Compound & Symmetry & Case & Theory & Remark & Result & experiment \\
\hline
VCuRbN$_{2}$ & P$\bar{4}$m2, no. 115 & - & SevenNet-0 (machine-learned potential) & - & lowest zone-center optical phonon frequency (negative if imaginary) -138.7 1/cm & - \\
Ti$_{2}$SiO$_{6}$ & C2, no. 5 & -3% strain along [001], no Poisson relaxation & PBEsol & - & calculated electronic band gap 3.7 eV & - \\
Co$_{2}$IrSi$_{6}$ & P$\bar{3}$m1, no. 164 & P = 5 GPa & LDA & - & density of states N(E) averaged over approximately E$_{F}$ ± 0.2 eV 0.332 states/eV per atom & - \\
ordered YIn$_{0.5}$Ga$_{2.5}$ & I4/mmm, no. 139 & lattice parameters set to Y$_{2}$Al$_{5}$In values & MACE-MPA-0 (machine-learned potential) & - & C$_{44}$ 44.72 GPa; Poisson's ratio (Hill) 0.251; longitudinal wave speed c$_{L}$ in a polycrystal 4.255 km/s; transverse elastic wave velocity in the polycrystal 2.455 km/s; θ$_{D}$ from the mean sound velocity 297.3 K & - \\
GePdO2 & P4/mmm & - & PBEsol & - & volume per atom 12 A^3/atom & - \\
NiHfGe & F$\bar{4}$3m, no. 216 & - & PBE & - & volume per atom 17 A^3/atom & - \\
LaCrGe3 & P63/mmc & -1.5% biaxial strain in the (10-10) plane & LDA & - & magnetic moment 0.2 μB per atom & unstrained LaCrGe3 (hexagonal, P63/mmc): saturation moment per atom 0.25 μB \\
TaSn$_{2}$ScO$_{6}$ & Pmm2, no. 25 & - & PBE & doubtful & direction-averaged hole mass m$_{h}$ (harmonic mean) 0.514 m0 & - \\
AgNi$_{4}$Zr & F$\bar{4}$3m, no. 216 & lattice parameters set to ZrNi$_{4}$Zn values & AM05 & - & calculated electronic band gap 0.0 eV & - \\
V$_{2}$TiTaO$_{8}$ & Cm, no. 8 & - & r2SCAN+D3(BJ) & - & magnetic moment 0.2 μB per atom & - \\
CdI2-type nickel ditelluride & - & (0001) plane strained biaxially by -2% & PBE+D3(BJ) & - & cell parameter a 3.763 Å; unit cell dimension c 5.228 Å; D$_{calc}$ 8.131 g/cc; average nearest-neighbor distance 2.556 Å; distance from tellurium to the closest atom in its first coordination shell 2.556 Å; longest Te bond length in the first coordination shell 2.556 Å & unstrained NiTe2 (hexagonal, P-3m1): density 7.575 g/cm³ (300 K); unstrained NiTe2 (melonite, cadmium iodide type, P-3m1): a = 3.869, c = 5.308 Å \\
PbNi$_{4}$CoLu & Pnma, no. 62 & - & PBE & - & magnetic moment 0.0 μB per atom & - \\
RuTaSe$_{4}$ & P2$_{1}$/c, no. 14 & - & MACE-MPA-0 (machine-learned potential) & without LO-TO splitting & top zone-centre optical mode 213 1/cm & - \\
Sn$_{2}$HfGeO$_{8}$ & Cmm2, no. 35 & - & HSE06@PBE & - & calculated electronic band gap 3.8 eV & - \\
rock-salt RbF & Fm-3m & - & B3LYP & - & calculated lowest direct band-gap energy E$_{dir}$ 7.745 eV & band gap 10.0 eV (cubic NaCl) \\
niobium nitride & Fm$\bar{3}$m, no. 225 & - & LDA & - & Poisson's ratio (Hill) 0.320; longitudinal wave speed c$_{L}$ in a polycrystal 7.963 km/s; transverse elastic wave velocity in the polycrystal 4.095 km/s; θ$_{D}$ from the mean sound velocity 626.7 K & Poisson's ratio 0.26 (sound velocity), Debye temperature 363 K (calorimetric, heat capacity); NbN (hexagonal epsilon-NbN, P63/mmc): longitudinal speed of sound 8.77 km/s (ceramic, 300 K, ultrasonic interferometry), transverse speed of sound 4.91 km/s (ceramic, 300 K, ultrasonic interferometry) \\
Al$_{9}$Pt$_{2}$Ca & P6/mmm, no. 191 & (0001) plane strained biaxially by +2%, remaining dimensions unchanged & PBEsol & - & calculated electronic band gap 0.0 eV & - \\
hafnium silicate & Ima2, no. 46 & - & r2SCAN & doubtful: it includes the strain energy of another functional's geometry & E$_{form}$ -3.2 eV atom⁻¹ & HfSiO4 (I41/amd): formation enthalpy -2050 kJ/mol (powder, 298 K, drop solution calorimetry) \\
ordered Hf$_{0.25}$Ti$_{0.75}$Si & P2$_{1}$/m, no. 11 & P21/m atomic arrangement with 30% mixed pairs & PET-MAD-S 1.6 (machine-learned potential) & - & volume per atom 15 A^3/atom & - \\
Mn2ZrTiO6 & R3 & -1.5% biaxial strain in the (0001) plane & LAK & doubtful: it includes the strain energy of another functional's geometry & E(ε) − E(0) 27.29 meV/atom & - \\
ordered InGa$_{0.5}$Al$_{0.5}$O$_{3}$ & R3, no. 146 & - & HSE06@PBE & - & calculated electronic band gap 3.8 eV & - \\
zinc-blende ZnS & F$\bar{4}$3m, no. 216 & - & PET-OMat-S+D3(BJ) (machine-learned potential) & - & longitudinal wave speed c$_{L}$ in a polycrystal 5.385 km/s; transverse elastic wave velocity in the polycrystal 2.822 km/s; θ$_{D}$ from the mean sound velocity 349.3 K & longitudinal speed of sound 5.51 km/s (β), transverse speed of sound 2.776 km/s (295 K, Voigt-Reuss-Hill average of measured elastic constants), Debye temperature 352 K (sphalerite, 77 K) \\
sodium thiophosphate & P$\bar{4}$2$_{1}$c, no. 114 & P = 6 GPa & LDA & - & volume per atom 17 A^3/atom & Na3PS4 (P-421c) at ambient pressure: volume 21.44 Å³/atom (300 K, diffraction) \\
NiPtCoMn & Pmmm, no. 47 & (001) plane strained biaxially by +3% & PBEsol & doubtful & ε$_{⊥}$ (normal to the (001) plane) -2.352 % & - \\